C6H6N6S (P21/c): calculated and measured properties

Volume: calculated: r2SCAN+rVV10 10.3 Å³/atom | measured: 11.02 Å³/atom (299 K, diffraction)